formula	space group	case	lab value	method	V/N [Å³ per atom]
trigonal Ba2BO3Br	P321, trigonal	-	-	HSE06	25.4
tetragonal ZrVCu2Sn4	P4mm, tetragonal	-	-	HSE12s	18.8
trigonal Ni2Ag4Cu3Sn3	P3m1, trigonal	-	-	PET-OMat-S (machine-learned potential)	16.4
triclinic CF5NS2	P-1, triclinic	under 6 GPa	CF5NS2 (P-1) at ambient pressure: volume = 15.72 Å³/atom (diffraction)	HSE06+D3	11.9
triclinic C6H16Cu2N2O12	P-1, triclinic	under 0.5 GPa	C6H16Cu2N2O12 (P-1) at ambient pressure: volume = 9.22 Å³/atom (293 K, diffraction)	rev-vdW-DF2	9.0
trigonal FeCo9Pd2	P3m1, trigonal	-	-	HSE06	12.9
tetragonal LaIrPtSi2	P4/nmm, tetragonal	-	-	HSE03	17.7
orthorhombic Ta2RuPt	Cmmm, orthorhombic	-1.6% uniaxial strain parallel to [001]	-	PBEsol	15.7
monoclinic ordered In2.5Ga0.5AlNP3	Cm, monoclinic	+1% uniaxial strain parallel to [001]	-	r2SCAN	21.1
tetragonal HfIr2NiGe2	P-4m2, tetragonal	-	-	PBEsol	15.4
orthorhombic Ba2Bi2O5	Ima2, orthorhombic	(001) biaxial strain, ε = -1.5%	-	PET-OMat-S (machine-learned potential)	19.9
rhombohedral TlGaF6	R-3, rhombohedral	-	-	PBEsol	13.6
tetragonal PdNi12Ag3	P4/mmm, tetragonal	-	-	PET-OMat-S (machine-learned potential)	12.3
monoclinic C18H14N2S4	P21/c, monoclinic	(100) biaxial strain, ε = +0.5%	unstrained C18H14N2S4 (P21/c): volume = 11.28 Å³/atom (295 K, diffraction)	rVV10	11.0
C4H16Cl4FeN2	P21/c	at 2 GPa	C4H16Cl4FeN2 (P21/c) at ambient pressure: volume = 11.92 Å³/atom (173 K, diffraction)	r²SCAN+D3(BJ)	9.8
H4Hg2N2BrCl	Pmm2	-2.4% biaxial strain in the (001) plane	-	HSE06	16.1